Computed values

| Compound | Symmetry | System | Method | Remark | Result | experiment |
|---|---|---|---|---|---|---|
| Ag9InSn2 | P-6m2 | +1.2% biaxial strain in the (11-20) plane | PBE | - | density of states within about 0.4 eV of the Fermi level 0.317 states/eV per atom; energy relative to the unstrained cell 0.808 meV/atom; mean in-plane stress, positive in tension 0.836 GPa | - |
| cubic WO$_3$ | - | - | PBE | - | volume 14 Å³ per atom | WO3 (P21/c): volume 13.22 Å³/atom (diffraction) |
| tetragonal PbTiO3 | P4mm | -1.6% biaxial strain in the (110) plane | GW (G₀W₀@PBE) | - | computed band gap 3.5 eV | - |
| ordered GaAs$_{0.25}$Sb$_{0.75}$ | Cm | under 2 GPa pressure | LDA | - | volume 26 Å³ per atom | - |
| Ga$_3$P$_2$As | P3m1 | - | GFN1-xTB (tight binding) | - | volume 23 Å³ per atom | - |
| MgCr2S4 | Fd-3m | - | HSE06 | - | computed band gap 2.4 eV | - |
| MgGaScO$_4$ | Imma | - | MACE-MPA-0+D3(BJ) (machine-learned potential) | - | lowest optical phonon at the zone centre (negative if imaginary) 112.9 cm⁻¹ | - |
| olivine-type Mg$_2$SnS$_4$ | - | -1.2% [010] uniaxial strain | PBE | - | hole mass (harmonic mean over directions) 0.737 m_e; energy relative to the unstrained cell 0.676 meV/atom; uniaxial stress, positive in tension -0.776 GPa | - |
| SnMgO$_2$ | P4mm | - | TASK | - | computed band gap 3.1 eV | - |
| K$_4$ZnPAs | R3m | - | r2SCAN | - | volume 35 Å³ per atom | - |
| GaAs | - | isolated sheet | PBE | doubtful | work function 5.2 eV | - |
| spinel CuCr$_2$Se$_4$ | - | - | CHGNet 0.3.0 (machine-learned potential) | - | volume 20 Å³ per atom | volume 19.72 Å³/atom (293 K, diffraction) |
| W$_2$Si$_3$C$_5$ | I-4m2 | -3% (001) biaxial strain, out-of-plane dimension fixed | r2SCAN | - | mean distance to the nearest neighbour 1.886 Å; shortest distance from W to its first shell of neighbours 1.960 Å; longest distance from W to its first shell of neighbours 2.041 Å | - |
| CoCuAl | F-43m | - | MACE-MPA-0 (machine-learned potential) | - | volume 14 Å³ per atom | - |
| Ca2FeO6Sn | P4/mmm, No. 123 | - | PBEsol | - | volume 12 Å³ per atom | - |
| hcp Ru | P6$_3$/mmc | - | PBEsol | - | elastic constant C13 192.1 GPa; elastic constant C33 708.1 GPa; elastic constant C44 206.5 GPa; Poisson's ratio (Hill average) 0.244; longitudinal speed of sound in a polycrystal 7.124 km/s; transverse speed of sound in a polycrystal 4.148 km/s | C13 167.4 GPa (hexagonal, single crystal, 293 K, ultrasonic), C33 624.2 GPa (hcp, single crystal, 298 K), C44 180.6 GPa (hcp), Poisson's ratio 0.25 (hcp), longitudinal speed of sound 6530 m/s (hcp, 293 K), transverse speed of sound 3.668 km/s (polycrystal, 293 K) |
| Mo2SeTe3 | - | sheet, +1% uniaxial strain along a shortest lattice vector | PBEsol | doubtful | ionization potential 5.2 eV | - |
| Li2SbNbO6 | R-3 | -2% uniaxial strain along [11-20] | HSE06@PBE | - | computed smallest direct gap 5.243 eV | - |
| nitratine (NaNO$_3$) | - | - | r2SCAN | - | lowest optical phonon at the zone centre (negative if imaginary) 64.27 cm⁻¹; mean electronic relative permittivity 2.208; long-wavelength refractive index (mean over directions) 1.486; birefringence (extraordinary less ordinary index) -0.219 | refractive index 1.5 (nitratine, at 589 nm, mean refractive index), size of the birefringence 0.251 (nitratite, at 589 nm, uniaxial negative) |
| GeSi$_2$O$_6$ | C222 | under biaxial strain of +1.5% in the (001) plane | MACE-MPA-0+D3(BJ) (machine-learned potential) | - | volume 15 Å³ per atom | - |
| Li$_4$BaMgSi$_2$ | Pmm2 | under biaxial strain of -3.6% in the (100) plane | MACE-MPA-0 (machine-learned potential) | doubtful: it relaxed to a cell whose proportions differ from the given one's by over 8% | energy relative to the unstrained cell 8.827 meV/atom; mean in-plane stress, positive in tension -1.980 GPa | - |
| SbP4TaO10 | Pc | -1% biaxial strain in the (010) plane | MACE-MPA-0 (machine-learned potential) | - | energy relative to the unstrained cell 0.627 meV/atom; mean in-plane stress, positive in tension -0.656 GPa | - |
| Y2InAlN4 | P2/m | - | PBE0 | - | computed band gap 3.3 eV | - |
| Cu$_2$CoMnO$_4$ | I-4m2 | - | PET-OMat-S (machine-learned potential) | doubtful: it relaxed to a cell whose proportions differ from the given one's by over 8%; without LO-TO splitting | highest zone-center phonon frequency 521 cm⁻¹ | - |
| ordered SrHf$_{0.5}$Ti$_{0.5}$O$_3$ | Amm2 | -1.5% [010] uniaxial strain | MACE-MPA-0 (machine-learned potential) | - | energy relative to the unstrained cell 2.124 meV/atom; uniaxial stress, positive in tension -3.401 GPa | - |
| TiSiC$_2$ | R3m | under biaxial strain of -1% in the (0001) plane | optB88-vdW | - | mean electron effective mass 0.78 electron masses | - |
| BeZn2 | Amm2 | +1% biaxial strain in the (100) plane | PBE | - | longest distance from Zn to its first shell of neighbours 2.929 Å; strain normal to the (100) plane -0.613 % | - |
| GaAl2Sb2As | P3m1 | - | PET-OMAD-S (machine-learned potential) | - | volume 27 Å³ per atom | - |
| AlNbO$_4$ | Cmmm | under biaxial strain of +2% in the (001) plane | PBE | - | volume 11 Å³ per atom | - |
| LaAgTi$_2$O$_6$ | P4/mmm | +3.6% (001) biaxial strain, out-of-plane dimension fixed | PBE | doubtful | hole mass (harmonic mean over directions) 1.647 m_e; energy relative to the unstrained cell 35.37 meV/atom | - |
| ordered GaP$_{0.5}$As$_{0.25}$Sb$_{0.25}$ | Cm | - | GFN1-xTB (tight binding) | - | lowest optical phonon at the zone centre (negative if imaginary) 35.41 cm⁻¹ | - |
| GaB$_3$P$_4$ | P-43m | - | PBE+D3(BJ) | - | bulk modulus 139 GPa | - |